When NbRuIrCo [Pmmm] (at 4.5 GPa) is calculated with PET-OMat-S (machine-learned potential) (remark: without LO-TO splitting), the top optical phonon is 214 cm-1.
We ran optPBE-vdW on PdNi3Si4 [Amm2] (-1% biaxial strain in the (100) plane) and found that its density of states within about 0.2 eV of the Fermi level is 0.291 states/eV per atom, its energy relative to the unstrained cell is 1.512 meV/atom and its mean in-plane stress, positive in tension is -1.742 GPa.
We ran MACE-MPA-0+D3(BJ) (machine-learned potential) on SrGa4O7 [C2/c] (+1.6% uniaxial strain along [001]) and found that its lowest optical phonon at the zone centre (negative if imaginary) is 69.10 cm⁻¹.
We ran HSE06 on TiCoCu [Cmcm] and found that its energy of formation is -0.1 eV/atom.
We ran PBEsol on Cu2NiPt [P4/mmm] (on the lattice of Cu2NiCo) (remark: doubtful: the average over energy may be far from the value at the Fermi level itself, and can even change the other way) and found that its density of states within about 0.2 eV of the Fermi level is 1.049 states/eV per atom.
We ran GFN1-xTB (tight binding) on GaAl2PAs2 [I-4m2] and found that its elastic constant C44 is 41.94 GPa, its Poisson's ratio (Hill average) is 0.286, its Vickers hardness (empirical estimate) is 4.886 GPa, its longitudinal speed of sound in a polycrystal is 5.331 km/s, its transverse speed of sound in a polycrystal is 2.918 km/s and its elastic Debye temperature is 344.8 K.
When ScInS2 [R3m] is calculated with PET-OMAD-S (machine-learned potential) (remark: without LO-TO splitting), the top optical phonon is 314 cm-1.
We ran PBEsol on RaCd2Bi2 [P-3m1] and found that its energy of formation is -0.4 eV/atom.
When TiNbMoZn [P4mm] is calculated with PET-OMat-S (machine-learned potential), the elastic constant C44 is 39.11 GPa, the Poisson's ratio (Hill average) is 0.339, the longitudinal speed of sound in a polycrystal is 5.233 km/s, the transverse speed of sound in a polycrystal is 2.581 km/s and the elastic Debye temperature is 340.1 K.
When CrB-type NbB (+4.5% shear strain between [001] and [010]) is calculated with r2SCAN (remark: without LO-TO splitting), the top optical phonon is 643 cm-1.
We ran PET-MAD-S 1.6 (machine-learned potential) on Pd2Zn3 [R-3m] and found that its lowest optical phonon at the zone centre (negative if imaginary) is 113.5 cm⁻¹.
We ran r2SCAN on Ba2BN2Cl [R-3m] and found that its lowest optical phonon at the zone centre (negative if imaginary) is 40.23 cm⁻¹, its mean lattice thermal conductivity at 300 K is 3.148 W/(m K), its lattice thermal conductivity across the c axis at 300 K is 3.873 W/(m K), its lattice thermal conductivity along the c axis at 300 K is 1.697 W/(m K) and its mean lattice thermal conductivity at 300 K with a single isotope of each element is 3.171 W/(m K).
We ran PBEsol on Sr2SnO4 [Cmce] (at 10 GPa) and found that its volume is 14 Å³/atom.
When FeMn3Al2 [P4/mmm] is calculated with PBEsol (remark: doubtful: two programs disagree under PBEsol), the net moment is 0.9 μB/atom.
We ran r2SCAN on Pb3SnSe3Te [R3m] (-3% biaxial strain in the (0001) plane) (remark: doubtful: differences from other cells or methods may come from unequal k-meshes, smearings or other settings; without LO-TO splitting) and found that its top optical phonon is 158 cm-1.
We ran PBEsol on RePt8 [I4/mmm] (remark: without LO-TO splitting) and found that its top optical phonon is 178 cm-1.
When SnAgIn [P4/nmm] is calculated with r2SCAN, the volume is 23 Å³/atom.
When Zn3RhGa2 [Immm] is calculated with HSE06, the energy of formation is -0.3 eV/atom.
We ran HISS on Sc2YAlN4 [P4mm] and found that its mean electron mass is 0.31 m_e.
When NbW4Mo [C2/m] (-3% uniaxial strain along [010]) is calculated with r2SCAN (remark: without LO-TO splitting), the top optical phonon is 272 cm-1.
In the lab, PtGe2 (Pnnm) shows a volume of 17.39 Å³/atom (diffraction). When PtGe2 [Fm-3m] is calculated with HSE06, the volume is 18 Å³/atom.
We ran vdW-DF-cx on Au5Ge [P-1] and found that its density of states within about 0.4 eV of the Fermi level is 0.334 states/eV per atom.
When Ir2CuZn [P4mm] (+1.5% uniaxial strain along [100]) is calculated with LDA, the density of states within about 0.2 eV of the Fermi level is 0.819 states/eV per atom, the mean Fermi velocity is 3.351 10⁵ m/s, the energy relative to the unstrained cell is 1.906 meV/atom and the uniaxial stress, positive in tension is 2.668 GPa.
Experiment gives MgTiO3 (hexagonal, R-3) a density of 3.91 g/cm³. We ran r2SCAN on MgTiO3 [Cmcm] and found that its density is 4.135 g/cm³, its mean distance to the nearest neighbour is 1.975 Å, its lattice constant a is 2.867 Å, its lattice constant b is 9.369 Å, its lattice constant c is 7.185 Å and its mean distance from the Ti site to its 6 nearest neighbours is 1.963 Å.
We ran M06-SX on ZrVSe2Te2 [P2/m] and found that its largest spin moment on one atom is 1.988 μB.
When Sr2Ag2Al [Immm] is calculated with PET-OMAD-S (machine-learned potential) (remark: without LO-TO splitting), the top optical phonon is 239 cm-1.
We ran DD-r2SCANH on cubic Cs2NaAlF6 [Fm-3m] and found that its calculated band gap is 12.5 eV.
When two-layer pseudowollastonite (CaSiO3) [C2/c] (+2% biaxial strain in the (001) plane, other dimensions held) is calculated with BEEF-vdW, the calculated smallest direct gap is 5.024 eV.
We ran r2SCAN+rVV10 on AgPN2 [I-42d] and found that its mean electron mass is 0.47 m_e.
We ran HSE06 on Sr3Mg2CoO6 [C2] and found that its energy of formation is -2.5 eV/atom.
We ran HSE06 on Si5GeS12 [C2] (remark: doubtful: it includes the strain energy of another functional's geometry) and found that its energy of mixing from GeS2 and SiS2 in the Fdd2 structure is -1.262 meV/atom.
Experimentally, CdTe (F-43m) has a band gap of 1.5 eV (sphalerite, at Γ). We ran MN15 on CdTe and found that its calculated smallest direct gap is 2.412 eV.